DFT results

In experiments on W10O29 (P2/m), a = 12.08, b = 3.782, c = 23.62 Å (polycrystal, powder X-ray diffraction, on the paper's own axes) and the density is 7.16 g/cm³ (monoclinic, X-ray density). Magnéli phase W₁₀O₂₉ was studied in DFT (r2SCAN), where its a-axis lattice constant equals 12.09 Å, its b-axis lattice constant equals 3.775 Å, its unit-cell parameter c equals 23.70 Å, its crystal density equals 7.091 g/cm³, its mean nearest-neighbor separation equals 1.833 Å and its lattice angle β of the conventional cell equals 94.40 deg.

Ni₂NpSi₂ (No. 139) was studied in PET-OMat-S (machine-learned potential), where its atomic volume equals 14.9 Å³ per atom.